{"compound": "Ni2Cu2LuLa", "space_group": "P-3m1", "method": "r2SCAN", "ρ_calc [g/cc]": 8.526, "nearest-neighbor distance averaged over all atoms [Å]": 2.595, "a [Å]": 4.136, "unit cell dimension c [Å]": 7.341, "average distance from the Lu site to its 12 nearest neighbors [Å]": 2.869}
{"compound": "Al4CuAg", "space_group": "C2/m", "method": "PET-OMat-S (machine-learned potential)", "enthalpy of formation [eV/atom]": -0.02}
{"compound": "V2WHfC4", "space_group": "C2/m", "method": "r2SCAN", "ρ_calc [g/cc]": 10.47, "nearest-neighbor distance averaged over all atoms [Å]": 2.097, "a [Å]": 10.05, "cell parameter along the b axis [Å]": 3.056, "unit cell dimension c [Å]": 5.370, "angle β between the conventional lattice vectors a and c [°]": 100.0}
{"compound": "InFe6Si", "space_group": "R-3m", "method": "SevenNet-l3i5 (machine-learned potential)", "bulk elastic modulus [GPa]": 160}
{"compound": "Cr2Mo3", "space_group": "P4/mmm", "method": "PET-OMat-S (machine-learned potential)", "V/N [Å3/atom]": 14.2}
{"compound": "AlGa4BN6", "space_group": "R3", "method": "PET-OMat-S+D3(BJ) (machine-learned potential)", "C44 [GPa]": 117.1, "polycrystalline Poisson's ratio ν (Hill average)": 0.233, "calculated Vickers hardness (empirical relation) [GPa]": 19.57, "longitudinal sound velocity v_l (polycrystalline) [km s⁻¹]": 8.288, "aggregate shear-wave velocity V_S [km s⁻¹]": 4.891, "Debye temperature (elastic) [K]": 743.1}
{"compound": "Ti2ScAs", "space_group": "Cmcm", "method": "r2SCAN+SOC", "net magnetic moment μ [μB per atom]": 0.39}
{"compound": "Ge4SiC5", "space_group": "Cm", "system": "+0.5% uniaxial strain along [010]", "method": "PBEsol", "strain-induced change in total energy [meV atom⁻¹]": 0.233, "uniaxial stress (tension positive) [GPa]": 1.284}
{"compound": "Al3ScS4F4", "space_group": "P3m1", "system": "on the lattice of Al3GaS4F4", "method": "SevenNet-0+D3(BJ) (machine-learned potential)", "Hill-averaged shear modulus G_H [GPa]": 7.01, "aggregate Young's modulus Y (VRH) [GPa]": 19.56, "C11 [GPa]": 63.62, "C12 [GPa]": 36.73, "C13 [GPa]": 15.52, "C33 [GPa]": 37.94}
{"compound": "Cs2H4AsPO8", "space_group": "C2", "method": "r2SCAN", "a [Å]": 11.01, "cell parameter along the b axis [Å]": 7.795, "unit cell dimension c [Å]": 7.929, "ρ_calc [g/cc]": 3.410, "nearest-neighbor distance averaged over all atoms [Å]": 1.471, "angle β between the conventional lattice vectors a and c [°]": 133.9}
{"compound": "Nb2Ta3V2C7", "space_group": "R3m", "method": "PBEsol", "DOS within ~0.4 eV of E_F [states/eV per atom]": 0.393}
{"compound": "nickel metaborate (NiB2O4)", "space_group": "C2/c", "system": "spins 90° spiral", "method": "HSE06", "calculated bandgap [eV]": 5.20}
{"compound": "alpha-iron", "system": "+1% biaxial strain in the (110) plane", "method": "PBEsol", "DOS within ~0.2 eV of E_F [states/eV per atom]": 0.955, "average v_F [10⁵ m/s]": 4.110, "spin polarisation in the vicinity of the Fermi level [%]": 44.60, "maximum local spin moment [μB]": 2.097, "E_MCA (positive: easy axis, negative: easy plane) [meV atom⁻¹]": -0.007, "magnetocrystalline anisotropy energy density (positive for an easy axis) [MJ/m³]": -0.109, "measured": "unstrained Fe (Im-3m): ordered moment = 2.2 μB (for Fe, polarized neutron diffraction); unstrained Fe (bcc, Im-3m): magnetic anisotropy constant = 0.048 MJ/m³ (300 K)"}
{"compound": "Zn7CaO12", "space_group": "Im-3", "system": "+2% biaxial strain in the (001) plane", "method": "vdW-DF2", "DOS within ~0.4 eV of E_F [states/eV per atom]": 0.859}
{"compound": "Ni5Li", "space_group": "P-62m", "method": "MS0", "DOS within ~0.2 eV of E_F [states/eV per atom]": 0.949, "spin polarisation in the vicinity of the Fermi level [%]": -67.77, "maximum local spin moment [μB]": 0.729}
{"compound": "Al2Ni2PtCu", "space_group": "Amm2", "system": "-1.6% uniaxial strain along [001]", "method": "HSE06", "calculated bandgap [eV]": 0.00}
{"compound": "SrB2PtO6", "space_group": "R-3", "system": "-1.2% biaxial strain in the (0001) plane", "method": "HSE06", "out-of-plane strain ε_⊥ for the (0001) orientation [%]": 1.560}
{"compound": "epsilon-SnAg3", "method": "r2SCAN", "largest Ag–ligand distance in the first coordination shell [Å]": 3.036}
{"compound": "SnNiPt3Co3", "space_group": "Amm2", "method": "SevenNet-l3i5 (machine-learned potential)", "remark": "without LO-TO splitting", "highest optical phonon frequency at Γ [cm⁻¹]": 233}
{"compound": "AmAs", "space_group": "R-3m", "method": "HSE06", "remark": "not the ground state", "calculated bandgap [eV]": 0.00}
{"compound": "Zn3FeLu4", "space_group": "P4/mmm", "system": "on the lattice of Sc4FeZn3", "method": "HSEsol", "calculated bandgap [eV]": 0.00}
{"compound": "indium telluride chloride (InTeCl)", "space_group": "C2/m", "system": "on the lattice of RhTeCl", "method": "rev-vdW-DF2", "calculated bandgap [eV]": 0.00}
{"compound": "C52H32N6", "space_group": "P-1", "system": "at 1 GPa", "method": "r2SCAN+D3(BJ)", "remark": "doubtful: the cell isn't fully relaxed", "lowest ω_opt(Γ) (< 0 if imaginary) [cm⁻¹]": 42.04}
{"compound": "Ti3Se4", "space_group": "C2/m", "system": "+3.6% shear strain between [010] and [001]", "method": "PBEsol", "DOS within ~0.2 eV of E_F [states/eV per atom]": 0.849, "spin polarisation in the vicinity of the Fermi level [%]": 5.98, "strain-induced change in total energy [meV atom⁻¹]": 3.837, "stress in shear [GPa]": 1.815}
{"compound": "Zn4Au5Ge", "space_group": "P4/mmm", "method": "HISS", "V/N [Å3/atom]": 16.2}
{"compound": "Al4NiY2Ge2", "space_group": "I4/mmm", "method": "PBEsol+DMFT", "largest long-lived d-shell local moment in the paramagnetic state [μB]": 0.014, "highest instantaneous on-site magnetic moment of the d electrons [μB]": 0.955, "quasiparticle mass renormalisation": 1.013}
{"compound": "BiCrS2", "space_group": "C2/m", "method": "HSE06", "DOS within ~0.4 eV of E_F [states/eV per atom]": 0.114, "maximum local spin moment [μB]": 2.953}
{"compound": "silicon diselenide (SiSe2)", "space_group": "Pa-3", "method": "MGGAC", "DOS within ~0.4 eV of E_F [states/eV per atom]": 0.236}
{"compound": "WTi", "space_group": "Cmmm", "method": "r2SCAN-L", "DOS within ~0.4 eV of E_F [states/eV per atom]": 1.278}
{"compound": "copper(I) phosphide (Cu3P)", "space_group": "Pm-3m", "method": "optB88-vdW", "V/N [Å3/atom]": 21.7, "measured": "Cu3P (P63cm): volume = 12.48 Å³/atom (diffraction)"}
{"compound": "HI3", "space_group": "P2_1/m", "method": "r2SCAN+D3(BJ)", "remark": "without LO-TO splitting", "highest optical phonon frequency at Γ [cm⁻¹]": 2226}
{"compound": "AlBiCl6", "space_group": "R-3", "method": "HSE06", "V/N [Å3/atom]": 24.9, "measured": "AlBiCl6 (P21/c): volume = 29.79 Å³/atom (diffraction)"}